Simulation summary

Co$_{2}$Fe$_{2}$Mn(0 0 1) (C2/m, No. 12) (film thickness 13.6 Å) was studied in MEAM (force field), where its surface energy equals 2.2 J/m2. Si$_{2}$GeSn(11-20) (R3m, No. 160) (hydrogen-terminated film, 4.1 Å thick) was studied in GGA-PBEsol, where its ionization potential equals 5.0 eV. Within GGA-PBEsol, GaZn$_{3}$Ag$_{8}$Li$_{4}$ (Pm-3m, No. 221) is found to have a density of 7.990 g/cm³, a mean distance to the nearest neighbour of 2.687 Å, a lattice constant a of 6.218 Å, a mean distance from Ga to its 8 nearest neighbours of 2.702 Å and a mean distance from Zn to its 8 nearest neighbours of 2.689 Å. The point defect $\mathrm{V_{Mo}}^{0}$ in MoHfN$_{2}$ (P-6m2, No. 187) (supercell size: 32 atoms, reference: pure elements) was studied in SCAN (remark: doubtful: it includes the strain energy of another functional's geometry), where its formation energy equals -0.4 eV. A two-dimensional structure of 3R-MoSe$_{2}$ (3-layer slab) was studied in HSE06@PBE, where its theoretical smallest direct gap equals 2.016 eV. In the lab, bulk MoSe2 (P63/mmc) shows a smallest direct gap of 1.42 eV (bulk). Within GGA-PBEsol, ZrHfCN(0 1 0) (P2$_{1}$/m, No. 11) (film thickness 8.1 Å) is found to have a mean distance to the nearest neighbour of 2.183 Å, a distance between the film's outermost nuclei of 6.455 Å and a shortest distance between two atoms of 2.117 Å. Within PET-MAD-S 1.6 (machine-learned potential), AuAgK$_{4}$As$_{2}$ (C2/m, No. 12) is found to have a shear modulus (Hill average) of 10.65 GPa, a Young's modulus (Hill average) of 27.78 GPa and a highest zone-centre vibration of the computed cell of 215.7 cm⁻¹. Within DFT-LDA, a thin film exposing the (001) face of Ni$_{2}$Pt (approximately 12 Å thick, {110} in cubic notation) is found to have a work function of 5.0 eV. InTl(10-10) (R-3m, No. 166) (film thickness 5.0 Å) was studied in GGA-PBE, where its surface energy equals 0.3 J/m2. Pb$_{4}$HgPt(1 0 0) (I422, No. 97) (film thickness 15.1 Å) was studied in GGA-PBE, where its work function equals 3.8 eV. Within MACE-MPA-0 (machine-learned potential), PtRuPd2Ni2Si3 (Amm2) is found to have a transverse speed of sound in a polycrystal of 2.579 km/s and an elastic Debye temperature of 364.9 K. Within GGA-PBE, GaCd$_{2}$Na (F-43m, No. 216) is found to have a formation energy of 0.0 eV/atom. Sn$_{2}$CuAu (P-6m2, No. 187) was studied in GGA-PBEsol, where its theoretical band gap equals 0.0 eV. orthorhombic WP$_{2}$(0 1 0) (film thickness 11.1 Å) was studied in GGA-PBEsol, where its surface energy equals 1.7 J/m2. Within GGA-PBEsol, In$_{2}$Pd (I4/mmm, No. 139) is found to have a volume of 19 Å³/atom. The (11-20) surface of Li4SSe (R-3m) (6.2 Å film) was studied in GGA-PBE, where its mean distance to the nearest neighbour equals 2.443 Å, its distance between the film's outermost nuclei equals 4.301 Å and its shortest distance between two atoms equals 2.385 Å. TiRbPBr$_{2}$(11-20) (P-6m2, No. 187) (film thickness 8.4 Å) was studied in r²SCAN, where its electron affinity equals 4.2 eV. Within r2SCAN+D3(BJ), the point defect $\mathrm{F_{O}}$ (site 5 of 5) in SnTiBa$_{2}$O$_{6}$ (Pmm2, No. 25) (1 out of 24) (remark: doubtful: it includes the strain energy of another functional's geometry) is found to have a substitution energy of -0.3 eV. Within GGA-PBEsol, the point defect $\mathrm{N_{i}}^{0}$ in Al$_{3}$AuLa (I4mm, No. 107) (25-atom supercell) is found to have a density of states within about 0.4 eV of the Fermi level of 0.334 states/eV per atom. A two-dimensional structure of alpha-GeSe (Pnma, No. 62) (4-layer slab) was studied in rVV10 (remark: doubtful: the k-points may have missed a band edge, or a crossing of bands), where its theoretical smallest direct gap equals 0.973 eV. In the lab, GeSe (Pnma) shows a smallest direct gap of 1.52 eV (nanostructure, 4 layers, diffuse reflectance). Within r2SCAN+rVV10, a two-dimensional structure of Mo$_{2}$SeTe$_{3}$ (Pmn2$_{1}$, No. 31) (1L nanosheet) (remark: doubtful: it includes the strain energy of another functional's geometry) is found to have a formation energy of -0.3 eV/atom. The point defect $\mathrm{V_{O}}^{0}$ (4-fold site) in GaSr$_{2}$SbO$_{6}$ (I4/m, No. 87) (40-atom supercell) was studied in r²SCAN, where its mean outward shift of the defect site's first shell of neighbours equals 0.003 Å and its largest shift of a host atom equals 0.217 Å. Mg4TeSSe2 (I-42m, #121) was studied in PET-MAD-S 1.6 (machine-learned potential), where its formation energy equals -1.4 eV/atom. Within SevenNet-l3i5 (machine-learned potential), neutral Rb on the K site in cubic KRbAu$_2$ (Fm$\bar{3}$m) (32-atom simulation cell, with respect to the elemental phases) is found to have a formation energy of 0.0 eV. alpha-Fe(1 1 1) (film thickness 4.9 Å) was studied in GGA-PBE, where its magnetic moment equals 2.7 μB/atom. Within PBE+D3(BJ), the point defect $\mathrm{N_{O}}$ (site 3 of 6) in Sn$_{5}$CdO$_{6}$ (Pm, No. 6) (doped with 8.33% nitrogen) is found to have a lattice constant a of 5.994 Å, a lattice constant b of 3.921 Å, a lattice constant c of 8.855 Å, a mean distance from the doped site to its 4 nearest neighbours of 2.194 Å and a change in volume per atom of -0.819 %. Within DFT-LDA, NbTaLiNaO$_{6}$ (R3, No. 146) is found to have a volume of 11 Å³/atom. Within GFN1-xTB (tight binding), the point defect $\mathrm{S_{Se}}^{0}$ in MoNbS$_{2}$Se$_{2}$ (P-6m2, No. 187) (24-atom supercell) is found to have a density of states within about 0.4 eV of the Fermi level of 0.571 states/eV per atom. In$_{2}$RuLi (Fm-3m, No. 225) was studied in PET-MAD-S 1.6 (machine-learned potential), where its volume equals 17 Å³/atom. When In2RuLi (Fm-3m) is measured, the volume is 16.69 Å³/atom (diffraction). The point defect $\mathrm{P_{Se}}$ in a sheet of HfSeTe (doped with 8.33% phosphorus, biaxially strained in-plane by +2.4%) was studied in PW91, where its theoretical gap between filled and empty levels equals 0.000 eV. Within DFT-LDA, AlInGa6P2As6 (Cm) is found to have a hole mass (harmonic mean over directions) of 0.119 m_e and an energy of mixing from InGa3PAs3 and AlGa3PAs3 in the Pm structure of 1.101 meV/atom. Within r²SCAN, a neutral N vacancy (site 2 of 6) in ZrTiN2 (Amm2) (24-atom cell) is found to have a density of states within about 0.4 eV of the Fermi level of 0.424 states/eV per atom.